At the PET-OMat, harmonic, on a structure that the potential relaxed and DFT didn't level, InTi2C MAX phase (remark: without LO-TO splitting) shows a highest-frequency Γ mode without LO–TO splitting of 627 cm^-1. According to LAK, rocksalt NaF [No. 225] (remark: without LO-TO splitting) has a highest-frequency Γ mode without LO–TO splitting of 288 cm^-1. Experiment gives it a highest zone-centre phonon of 250.5 cm⁻¹.